First-principles data

Crystal, Symmetry, Theory, Result, measured
orthorhombic RuGa₂, Fddd, RPBE, lattice constant a 4.822 Å; lattice constant b 8.336 Å; lattice constant c 8.815 Å, "a = 8.19, c = 8.712 Å (orthorhombic TiSi2 type, ceramic, powder XRD, on the paper's own axes)"
fluorite-type SrCl₂, Fm3̄m, vdW-DF3-opt2, lattice constant a 6.934 Å, a = 6.98 Å (C1 (fluorite or antifluorite type))
hcp Mg, P6₃/mmc, r2SCAN, lattice constant a 3.161 Å; lattice constant c 5.185 Å, "a = 3.203, c = 5.202 Å (hexagonal)"
Rb3Ta2AsS11, Cc, revTPSS, lattice constant a 14.586 Å; lattice constant b 13.273 Å; lattice constant c 9.761 Å; cell angle β 97.82 degrees, -
Ru2TiGe, Fm-3m, LAK, lattice constant a 6.107 Å, "a = 6.034 Å (polycrystal, 300 K, powder X-ray diffraction)"
hexagonal SrIn₂As₂, P6₃/mmc, vdW-DF-cx, lattice constant a 4.240 Å; lattice constant c 18.018 Å, "a = 4.222, c = 18.11 Å (hexagonal EuIn2P2 type, single crystal, 200 K, single-crystal X-ray diffraction)"
LaPd2As2, I4/mmm, revTPSS, lattice constant a 4.278 Å; lattice constant c 10.439 Å, -
YSi2, P6/mmm, r²SCAN0, lattice constant a 4.022 Å; lattice constant c 4.016 Å, "a = 3.85, c = 4.14 Å (diffraction)"
Nowotny–Juza LiCdP, -, MS2, lattice constant a 6.065 Å, a = 6.087 Å (experimental value quoted from Pearson's Handbook)
tetragonal InAlP₂, I4̄2d, r²SCANh, lattice constant a 5.677 Å; lattice constant c 11.308 Å, -
cubic Fe₃Si, Fm3̄m, RPBE, lattice constant a 5.647 Å, a = 5.64 Å
tetragonal KHF₂, -, r2SCAN, lattice constant a 5.613 Å; lattice constant c 6.732 Å, "a = 5.67, c = 6.81 Å (tetragonal)"